Calculations on the Pb(Ga) defect (site 2 of 2) in Ga4BaO7 (space group Pmn21, orthorhombic) (substitution level 1/16) with r²SCAN yield a computed widest DOS gap near the Fermi level EF of 1.368 eV and a computed HOMO-LUMO gap of 0.803 eV.

Calculations on SrCsN9 (space group C2/c, monoclinic) with HSEsol yield a computed widest DOS gap near the Fermi level EF of 5.037 eV and a computed HOMO-LUMO gap of 5.037 eV.

With LDA, we obtain for wolframite-type WZnO4 a computed widest DOS gap near the Fermi level EF of 2.921 eV and a computed HOMO-LUMO gap of 2.921 eV.

Calculations on the Be(i)^0 defect in VAgBeO4 (space group I-4, tetragonal) (calculated in a cell of 35 atoms) with r²SCAN yield a computed widest DOS gap near the Fermi level EF of 1.245 eV and a computed HOMO-LUMO gap of 0.631 eV.

With HSE03, we obtain for CuAs3O8 (space group C2/m, monoclinic) (remark: doubtful: it relaxed to a cell whose proportions differ from the given one's by over 8%) a computed widest DOS gap near the Fermi level EF of 1.313 eV and a computed HOMO-LUMO gap of 1.313 eV.

Calculations on a vanadium substitutional on Sn in wurtzstannite SnZnCu2S4 (substitution level 1/4) with HSE06 yield a computed widest DOS gap near the Fermi level EF of 1.207 eV, a computed HOMO-LUMO gap of 1.207 eV, a net spin magnetic moment per cell of 1 μ_B and a maximum site-projected spin moment of 1.137 μ_B.

With DD-r2SCANH, we obtain for TiCaF6 (space group C2/m, monoclinic) a computed widest DOS gap near the Fermi level EF of 11.11 eV and a computed HOMO-LUMO gap of 11.11 eV.

Calculations on Al4PAs3 (space group P-4m2, tetragonal) with r2SCAN+rVV10 yield a computed widest DOS gap near the Fermi level EF of 1.646 eV and a computed HOMO-LUMO gap of 1.646 eV.

With GGA-PBEsol, we obtain for the Bi(Zn) defect in ZnAg2I4 (space group Pmn21, orthorhombic) (substitution level 1/4) (remark: doubtful) a computed widest DOS gap near the Fermi level EF of 0.907 eV.

With TPSS, we obtain for CsKCd2P2 (space group P-3m1) a computed widest DOS gap near the Fermi level EF of 0.390 eV and a computed HOMO-LUMO gap of 0.390 eV.

Calculations on P substituting for As in H2CuFe2As2O10 (space group P-1) (1 in 4) with WC (remark: not the ground state; doubtful) yield a computed widest DOS gap near the Fermi level EF of 0.716 eV and a computed HOMO-LUMO gap of 0.716 eV.

In the lab, undoped InSe (rhombohedral, R3m) shows a band gap of 1.32 eV (indirect). With r2SCAN+rVV10, we obtain for the Zn(Se) defect (site 2 of 2) in rhombohedral InSe (substitution level 1/14) a computed widest DOS gap near the Fermi level EF of 0.283 eV and a computed HOMO-LUMO gap of 0.000 eV.

Experimentally, GaS (P63/mmc) has a band gap of 2.5 eV. Calculations on beta-GaS (space group P63/mmc) with HSE06+D3(BJ) yield a computed widest DOS gap near the Fermi level EF of 2.424 eV and a computed HOMO-LUMO gap of 2.424 eV.

With r²SCAN, we obtain for the Sb(Se) defect (site 5 of 6) in a sheet of Pt2SSe3 (5.56% Sb-doped) a computed widest DOS gap near the Fermi level EF of 1.337 eV and a computed HOMO-LUMO gap of 0.000 eV.

When SnO2 (P42/mnm) is measured, the band gap is 3.6 eV (300 K, optical). Calculations on rutile SnO2 with HSE06 yield a computed widest DOS gap near the Fermi level EF of 2.861 eV and a computed HOMO-LUMO gap of 2.861 eV.

With WC, we obtain for a free-standing 2D crystal of Pt2STe3 a computed widest DOS gap near the Fermi level EF of 0.415 eV and a computed HOMO-LUMO gap of 0.415 eV.